zinc copper aluminum telluride ZnCu2Al2Te6 [P1]; r2SCAN meta-GGA; volume: 28.8 A^3/atom
intermetallic GdAg2In [P4/mmm], P4/mmm atomic arrangement with 67% mixed pairs; PET-OMat-S (machine-learned potential); volume: 22.9 A^3/atom; vs experiment: GdAg2In (Fm-3m): volume = 21.12 Å³/atom (diffraction)
Al1 As1 O4 [C2221]; DFT-LDA; volume: 14.2 A^3/atom; vs experiment: Al1 As1 O4 (P3121): volume = 13.68 Å³/atom (diffraction)
chalcopyrite AgAlS2, (100) plane strained biaxially by -2%; DFT (PBEsol); volume: 20.5 A^3/atom; vs experiment: unstrained AgAlS2 (I-42d): volume = 20.80 Å³/atom (diffraction)
Cl1 Co1 I1 O2 Sr2 [I4mm]; r2SCAN meta-GGA; volume: 20.8 A^3/atom
Al1 N1 S2 Zn2 [Cmc21]; PET-MAD-S 1.6 (machine-learned potential); volume: 16.0 A^3/atom
C3H3BrN2Se3 [P21/m]; rVV10; volume: 17.1 A^3/atom
W3GaC2 [P63/mmc]; DFT (PBEsol); volume: 12.2 A^3/atom
intermetallic Co9AgCu2 [P-1], (001) plane strained biaxially by -1.5%; MACE-MPA-0 (machine-learned potential); volume: 11.6 A^3/atom
barium nickel oxide Ba3Ni2O5 [Cmmm]; PET-OMat-S (machine-learned potential); volume: 17.0 A^3/atom
Al1 Cl1 Se1 [Pmmn]; PET-MAD-S 1.6+D3(BJ) (machine-learned potential); volume: 21.4 A^3/atom
rubidium zinc iodide RbZn2I5 [C2]; WC; volume: 38.8 A^3/atom
Ni3Se4 [Fd-3m]; r2SCAN meta-GGA; volume: 17.5 A^3/atom; vs experiment: Ni3Se4 (C2/m): volume = 16.79 Å³/atom (diffraction)
intermetallic V5Ga4 [I4/mmm]; MACE-MPA-0 (machine-learned potential); volume: 14.2 A^3/atom
stannite Cu2HgGeS4, +2% uniaxial strain parallel to [100]; PBEsol+SOC; volume: 19.5 A^3/atom; vs experiment: unstrained Cu2HgGeS4 (I-42m): volume = 19.84 Å³/atom (diffraction)
AuAgF6 [P312]; DFT (PBEsol); volume: 14.5 A^3/atom
In9GaPb2 [P4/mmm], +1% biaxial strain in the (010) plane; PET-OMat-S (machine-learned potential); volume: 27.6 A^3/atom
Ge2 I6 Sr1 [C2/m], (001) plane strained biaxially by +1%; rev-vdW-DF2; volume: 39.5 A^3/atom
alpha-cristobalite SiO2; SCAN; volume: 14.1 A^3/atom; vs experiment: volume = 14.27 Å³/atom (diffraction)
AgAu3Al4O8 [R-3m]; SevenNet-0 (machine-learned potential); volume: 11.5 A^3/atom
strontium selenide Sr2Se3 [P-1]; DFT-LDA; volume: 28.0 A^3/atom
intermetallic CoIn2 [Fddd], under an applied pressure of 5 GPa; r²SCAN+rVV10; volume: 17.0 A^3/atom; vs experiment: CoIn2 (Fddd) at ambient pressure: volume = 18.46 Å³/atom (diffraction)
NaLa2TlTe4 [P2/m]; PET-OMat-S (machine-learned potential); volume: 37.2 A^3/atom
Se6 Te4 Zr5 [P-3m1], (0001) plane strained biaxially by +0.5%; rVV10; volume: 28.3 A^3/atom
intermetallic Ag12CuIn3 [P4/mmm], +2.4% uniaxial strain parallel to [110]; PET-OMAD-S (machine-learned potential); volume: 17.2 A^3/atom
Sc6WO12 [R-3], +2% uniaxial strain along [1-100]; HSE06 hybrid DFT; volume: 11.5 A^3/atom; vs experiment: unstrained Sc6WO12 (R-3): volume = 11.66 Å³/atom (diffraction)
Tl3SeO4F [I4/mcm], +1.2% uniaxial strain along [001]; CHGNet 0.3.0 (machine-learned potential); volume: 20.3 A^3/atom
Mo5Sn [Cmmm]; SOGGA; volume: 15.9 A^3/atom
tantalum phosphide TaP [I41md], (100) plane strained biaxially by +1.5%; vdW-DF-cx; volume: 15.9 A^3/atom
intermetallic Ta2Nb2Ni5 [Immm]; HSE12; volume: 13.6 A^3/atom
calcium copper selenide CaCu2Se2 [P-3m1]; HSE06 hybrid DFT; volume: 19.9 A^3/atom
intermetallic Mg3Pd4Ga2 [P-3m1], (0001) plane strained biaxially by -2.4%; r²SCAN+SOC; volume: 15.0 A^3/atom